DFT results

1. chalcopyrite ZnGeN₂, -1% equibiaxial strain in (001): PBEsol average volume per atom 11.2 Å^3/atom [experiment: unstrained ZnGeN2 (Pna21): volume 11.40 Å³/atom (diffraction)]
2. CaIn₂O₄ (Fd3̄m), -1.2% equibiaxial strain in (001): PBEsol lowest Γ-point phonon frequency excluding acoustic modes (imaginary reported as negative) 87.81 cm-1
3. Ba2InO3Cl (P4/nmm): PBEsol average volume per atom 18.8 Å^3/atom
4. ordered Rb₀.₆K₀.₄I (Immm): PBEsol average volume per atom 44.5 Å^3/atom
5. Pd₃O₄ (Cmmm): RPA@r²SCAN heat of formation -0.21 eV per atom
6. Hg₂AsI₂ (P1̄): r²SCAN+D3(BJ) average volume per atom 33.8 Å^3/atom
7. Ba₂SrCa₃Mg₆ (C2/m): HSE06 calculated band gap 0.00 eV
8. AsP₇ (P1): RPA@r²SCAN heat of formation 0.01 eV per atom
9. NaAcPb₂SeS₃ (Immm): HSE06 calculated band gap 1.49 eV
10. Cs3RbCa4As2Sb2 (I4mm): r²SCAN+SOC average volume per atom 39.8 Å^3/atom
11. wurtz-stannite Cu₂ZnSiS₄, at p = 2.5 GPa: r2SCAN a-axis lattice constant 7.242 Å, b-axis length 6.347 Å, c lattice constant 6.069 Å, density 4.152 g/cc, ⟨d_NN⟩ 2.183 Å, shortest Cu nearest-neighbour distance 2.249 Å [experiment: Cu2ZnSiS4 (orthorhombic, Pmn21) at ambient pressure: density 3.964 g/cm³ (calculated from X-ray cell); Cu2ZnSiS4 (Pmn21): a = 7.437, b = 6.4, c = 6.139 Å (296 K, diffraction, on the paper's own axes)]
12. Hg₄SSe₂Te (P4̄m2): r2SCAN average volume per atom 30.0 Å^3/atom
13. GaAl3Sb3As (Pm): PET-OMAD-S (machine-learned potential) heat of formation -0.17 eV per atom
14. ordered Mg₀.₅Hg₀.₅O (R3̄m), at p = 16 GPa: LDA calculated band gap 1.44 eV
15. VMn2 (I4/mmm): PET-OMat-S (machine-learned potential) isotropic shear modulus μ (Hill approximation) 99.47 GPa, isotropic Young's modulus in the Voigt–Reuss–Hill (VRH) scheme 254.4 GPa, single-crystal elastic constant C11 336.2 GPa, single-crystal elastic constant C12 123.2 GPa, single-crystal elastic constant C13 114.7 GPa, single-crystal elastic constant C33 346.3 GPa
16. K2SrSnS4 (I-42m), -1.5% biaxial strain in the (001) plane: SevenNet-0+D3(BJ) (machine-learned potential) strain energy per atom 1.815 meV per atom, average of the two in-plane principal stresses (tension taken as positive) -0.770 GPa
17. L21 YPd₂Sn: HSEsol density of states N(E) averaged over approximately E_F ± 0.2 eV 0.397 states/eV per atom, mean Fermi velocity ⟨v_F⟩ 6.372 10⁵ m/s
18. PbZnCd₂Se₂Te₂ (Cm): rev-vdW-DF2 electron effective mass m* 0.20 mₑ
19. Mg₂ZnS₃ (P3̄m1), lattice fixed to that of Mg₂ZnSe₃: evGW0@r²SCAN calculated lowest direct bandgap 3.361 eV
20. RbAlTe2 (I4/mcm): G0W0+BSE BSE refractive index at 589 nm 2.522
21. VCo3Al2 (P4/mmm): r2SCAN density of states N(E) averaged over approximately E_F ± 0.2 eV 0.568 states/eV per atom, near-E_F spin polarization 77.13 %, max. atomic spin moment m_s 1.029 μ_B
22. MgBeSn₂P₂As₂ (P1): HSE06 lowest Γ-point phonon frequency excluding acoustic modes (imaginary reported as negative) 83.79 cm-1
23. NiPtAl₄ (P4/mmm): BEEF-vdW (remark: doubtful) highest Γ-point phonon frequency of the simulation cell 343.6 cm-1
24. Ga₃AsSb₂ (Cmc2₁): r2SCAN (remark: without LO-TO splitting) highest-frequency Γ mode without LO–TO splitting 253 cm-1
25. KTlI₂ (R3m), +4.5% uniaxial deformation along [112̄0]: WC strain energy per atom 2.031 meV per atom, uniaxial stress σ (positive in tension) 0.338 GPa
26. Li₃Tl (Fm3̄m), -0.5% equibiaxial strain in (111): PET-OMAD-S (machine-learned potential) (remark: without LO-TO splitting) highest-frequency Γ mode without LO–TO splitting 349 cm-1
27. MoRh2Zn (I4/mmm), on the lattice of TaRh2Zn: HSE06 calculated band gap 0.00 eV
28. BaSrMgSb2 (Cmc21): PBEsol calculated band gap 0.49 eV
29. YZrZnCd (I4/mmm): r²SCAN+SOC average volume per atom 22.1 Å^3/atom
30. 2H-WSe2 (P63/mmc), -1% uniaxial strain along [0001]: rev-vdW-DF2 lowest Γ-point phonon frequency excluding acoustic modes (imaginary reported as negative) 23.85 cm-1, orientation-averaged phonon thermal conductivity at room temperature 34.50 W/(m K), lattice thermal conductivity κ_⊥ (normal to c) at room temperature 50.24 W/(m K), κ_L,c(300 K) 3.019 W/(m K), isotropic average of the lattice thermal conductivity tensor at room temperature in the absence of isotopic disorder 37.08 W/(m K) [experiment: unstrained WSe2 (P63/mmc): thermal conductivity 40 W/(m K) (in the basal plane, 295 K, time-domain thermoreflectance), thermal conductivity 2.45 W/(m K) (along c, 295 K, time-domain thermoreflectance)]
31. Cu₃In (Pm3̄m): PBEsol density of states N(E) averaged over approximately E_F ± 0.2 eV 0.292 states/eV per atom, mean Fermi velocity ⟨v_F⟩ 11.27 10⁵ m/s, free-carrier plasma energy averaged over all directions 8.826 eV, directionally averaged resistivity–mean free path product 7.555 10⁻¹⁶ Ω m²
32. Cr₂Ru₃Ir₃ (Fmmm): WC (remark: doubtful: it includes the strain energy of another functional's geometry) mixing enthalpy with respect to Pm3̄m CrIr₃ and Pm3̄m CrRu₃ -23.78 meV per atom